First-principles data

Calculations on an ultrathin sheet of Hf₂PSeSCl with GGA-PBEsol yield an energy of mixing from Hf2PS2Cl and Hf2PSe2Cl as such sheets of -0.931 meV/atom.
Calculations on an ultrathin sheet of CdTiCl₆ (C2) (2-layer slab) with PBE+D3(BJ) yield a cleavage energy of 0.19 J/m2.
With r²SCAN+D3(BJ), we obtain for the B₃P₂Sb(112̄0) surface (P3m1) (10.2 Å thick film) (remark: doubtful: the gap is so narrow that the bands may be crossed or inverted) a calculated band gap of 0.10 eV.
With GGA-PBEsol, we obtain for Si substituting for Ga in zinc-blende GaP (F-43m) (12.5% Si) (remark: doubtful) a net spin moment of the cell of 0.166 μB and a largest spin moment on one atom of 0.005 μB.
Calculations on the (10-10) surface of Ta5NbN6 (P-62m) (9.0 Å film) with GGA-PBEsol yield a mean distance to the nearest neighbour of 2.027 Å, a distance between the film's outermost nuclei of 8.094 Å and a shortest distance between two atoms of 1.952 Å.
With GGA-PBE, we obtain for Ta₂VW₃ (Cmmm) a density of states within about 0.2 eV of the Fermi level of 0.763 states/eV per atom.
With HSE06@PBE, we obtain for a (110)-oriented slab of SrF₂ (about 8 Å thick, with calcium in place of the outermost strontium) a calculated smallest direct gap of 7.652 eV.
Calculations on TiMo₃CN₃ (P3m1) with PET-OMAD-S (machine-learned potential) yield a shear modulus (Hill average) of 178.6 GPa, a Young's modulus (Hill average) of 448.1 GPa, an elastic constant C11 of 523.1 GPa, an elastic constant C12 of 183.2 GPa, an elastic constant C13 of 175.2 GPa and an elastic constant C33 of 633.7 GPa.
Experimentally, Na3SbS4 (P-421c) has a = 7.16, c = 7.291 Å (tetragonal, powder, structural analysis from earlier work). Calculations on tetragonal Na₃SbS₄ (P4̄2₁c) with GGA-PBE yield a density of 2.760 g/cm³, a mean distance to the nearest neighbour of 2.588 Å, a lattice constant a of 7.213 Å, a lattice constant c of 7.375 Å and a mean distance from Sb to its 4 nearest neighbours of 2.365 Å.
As measured, undoped BaTiO3 (perovskite, P4mm) has a band gap of 3.3 eV (approximate). With GGA-PBEsol, we obtain for a neutral V_Ba center in rhombohedral BaTiO₃ (supercell of 35 atoms) a calculated widest gap near the Fermi level of 2.478 eV and a calculated gap between filled and empty levels of 0.000 eV.
With SevenNet-l3i5 (machine-learned potential), we obtain for Mo substituting for Nb in TiNbB2 (Amm2) (1 in 7) a substitution energy of 0.09 eV.
As measured, bulk CaSb2O6 (layered structure, P-31m) has a band gap of 3.6 eV. Calculations on the rosiaite-type CaSb₂O₆(112̄0) surface (5.3 Å thick film) with HSE06@PBE yield a calculated band gap of 3.59 eV.
With DFT-LDA, we obtain for the RuIr(110) surface (P4/mmm) (3.8 Å thick film) (remark: doubtful: it includes the strain energy of another functional's geometry) a surface energy of 3.54 J/m2.
With rSCAN, we obtain for a neutral V_O center (next to 2 Ti) in Pb₂ZrTiO₆ (Pm) (30-atom simulation cell, with respect to the elemental phases) (remark: doubtful: it includes the strain energy of another functional's geometry) a formation energy of 5.07 eV.
With HSE06@PBE, we obtain for an ultrathin sheet of WMoSe₃Te (Pmc2₁) (number of layers: 1) a calculated band gap of 1.87 eV.
Calculations on an In_Ga center in a sheet of GaS (sublattice concentration 1/18) with GGA-PBE yield an electron affinity of 4.00 eV.